With DFT-r2SCAN, we obtain for Na3NbO4 (space group P2/c, no. 13) a volume per atom of 12.0 Å3/atom. Experiment gives Na3NbO4 (C2/m) a volume of 12.25 Å³/atom (300 K, diffraction).

Calculations on Cs3Ce3SnS8 (space group R-3m, no. 166) with r2SCAN+rVV10 yield a volume per atom of 32.0 Å3/atom.

With DFT-r2SCAN, we obtain for Zr2NbBi (space group P4/mmm, no. 123) a volume per atom of 22.0 Å3/atom.

Calculations on LaNiPdSnAs (space group P4/nmm, no. 129) with DFT-r2SCAN yield a volume per atom of 19.9 Å3/atom.

Calculations on YPt4Ga2 (space group P4_2/mnm, no. 136) with DFT-r2SCAN yield a volume per atom of 17.1 Å3/atom.

Calculations on TlCuPu2S4 (space group Cmcm) with DFT-r2SCAN yield a volume per atom of 24.1 Å3/atom.

With DFT-r2SCAN, we obtain for Yb2BeSi3 (space group Fmmm) a volume per atom of 18.0 Å3/atom.

Calculations on HfNbTe4 (space group C2/m, no. 12) with r2SCAN+rVV10 yield a volume per atom of 28.7 Å3/atom.

With DFT-r2SCAN, we obtain for La3ZnIn3 (space group C2/m, no. 12) a volume per atom of 29.8 Å3/atom.

Calculations on HfFeSb (space group P-62m, no. 189) with DFT-r2SCAN yield a volume per atom of 18.2 Å3/atom.

Calculations on Ba2(CN2)Cl2 (space group C2/m, no. 12) with r2SCAN+rVV10 yield a volume per atom of 24.4 Å3/atom.

Calculations on SrPtZn (space group Pnma, no. 62) with DFT-r2SCAN yield a volume per atom of 21.8 Å3/atom.

Calculations on Na2Mn2As2O (space group I4/mmm, no. 139) with DFT-r2SCAN yield a volume per atom of 17.6 Å3/atom.

With DFT-r2SCAN, we obtain for Mg3FePt4 (space group P4/mmm, no. 123) a volume per atom of 15.2 Å3/atom.

Calculations on Sn2VF6 (space group C2/c, no. 15) with r2SCAN+U yield a volume per atom of 15.4 Å3/atom.

Calculations on Tl2NpO2F4 (space group C2/m) with r2SCAN+U yield a volume per atom of 17.8 Å3/atom.